Calculated properties

When cubic RbAu [Fm-3m] is calculated with r2SCAN, the volume per atom is 42.1 Å3/atom. As measured, RbAu (Pm-3m) has a volume of 34.64 Å³/atom (diffraction).

We ran r2SCAN on YAcO2Cl2 [Ima2] and found that its volume per atom is 19.7 Å3/atom.

When trigonal SrCa2Bi2 [P-3m1] is calculated with PBE, the volume per atom is 38.7 Å3/atom.

When KNbSn3 [Pm-3m] is calculated with r2SCAN, the volume per atom is 31.9 Å3/atom.

When MgFeCr4O8 [F-43m] is calculated with r²SCAN+U, the volume per atom is 10.5 Å3/atom.

When monoclinic Li2Pd2PtS4 [C2/m] is calculated with r²SCAN+rVV10, the volume per atom is 16.8 Å3/atom.

When trigonal TaNi3Al2 [P-3m1] is calculated with r2SCAN, the volume per atom is 12.7 Å3/atom.

We ran r2SCAN on ScMg3 [Fm-3m] and found that its volume per atom is 22.4 Å3/atom.